| compound | symmetry | system | theory | result | experiment |
|---|---|---|---|---|---|
| Pd2Cu3 | P4/mmm | - | r2SCAN | cell volume per atom 12.9 Å^3/atom | - |
| Hf3ZrC4 (100) surface | Pm-3m | - | r2SCAN+rVV10 | surface energy 2.10 J m⁻² | - |
| Ti8CN4 | P-4m2 | dilute solid solution of antimony | r2SCAN | Sb solution energy E_sol 3.45 eV; solution energy of Sb referenced to its chemical potential at saturation 4.36 eV; Sb impurity relaxation volume Ω_rel 8.0 Å³ | - |
| NiNb4Se8 | P63/mmc | - | r2SCAN | formation energy -0.95 eV atom⁻¹ | - |
| Ti4WC5 | C2/m | - | r2SCAN | crystal density 7.14 g cm⁻³; energy above the lowest-energy combination of other phases 15 meV/atom; E_coh 7.31 eV atom⁻¹; N(E_F) 0.25 per eV per atom | - |
| K3OI | Pm-3m | - | HSE06 | calculated VBM–CBM gap 2.37 eV | - |
| ZrSi | Fm-3m | no spin | r2SCAN | cell volume per atom 19.7 Å^3/atom | ZrSi (Cmcm): volume 17.49 Å³/atom (diffraction) |
| Mg3CdTe4 | P-43m | - | r2SCANh | formation energy -0.98 eV atom⁻¹ | - |
| In2V2O7 | C2/m | - | r2SCANh | largest site-resolved magnetic moment 0.77 μB; saturation magnetic polarisation J_s 0.16 T | - |
| β-aluminium titanate | - | Zr at the Ti position (ZrTi) | r2SCAN, against HSE06's band edges | E_C − E_D 4.22 eV; ionization energy of the deepest defect level, measured from the nearer band edge 0.53 eV | - |
| calcium ferrite-type CaAl2O4 | - | - | a fit to the RPA's screening (on r2SCAN's bands) | screening wave vector 1.50 Å⁻¹ | - |
| PtGeS | Pca21 | - | HSE06 | calculated VBM–CBM gap 1.42 eV | - |